First-principles data

Task: estimate the HSEsol result for V2In2O7 [Cm, monoclinic].
Answer: calculated minimum direct energy gap 2.40 eV, density 5.17 g/cm³ and decomposition energy (negative if stable) 26 meV atom⁻¹

Task: estimate the HSE06 result for Rb2GeSe3 [C2/m, monoclinic].
Answer: calculated minimum direct energy gap 2.57 eV

Task: estimate the HSE06 result for In2CuPSe2 [I-4m2, tetragonal].
Answer: calculated minimum direct energy gap 0.78 eV and calculated Eg (with SOC) 0.72 eV

Q: What does HSE06 give for ZrGeTe4 [Cmc21, orthorhombic]?
A: The calculated minimum direct energy gap is 0.86 eV and the calculated Eg (with SOC) is 0.63 eV.
In the lab, ZrGeTe4 (Cmc21) shows a band gap of 0.5 eV (photoresponse onset).

Task: estimate the HSE06 result for PdLi2O3 [C2/m, monoclinic].
Answer: calculated minimum direct energy gap 3.39 eV
Measurements on PdLi2O3 (C2/m) find a band gap of 2.29 eV (UV-vis diffuse reflectance).

Q: What does HSE06 give for CrCa3N4 [Pmn21, orthorhombic]?
A: The calculated minimum direct energy gap is 2.97 eV, the density is 3.07 g/cm³ and the decomposition energy (negative if stable) is 109 meV atom⁻¹.

Task: estimate the HSE06 result for MgBi2S4 [Fd-3m, cubic].
Answer: calculated minimum direct energy gap 2.87 eV and calculated Eg (with SOC) 1.78 eV

Q: What does HSE06 give for SnGa2MgN4 [I-42m, tetragonal]?
A: The calculated minimum direct energy gap is 2.40 eV and the calculated Eg (with SOC) is 2.39 eV.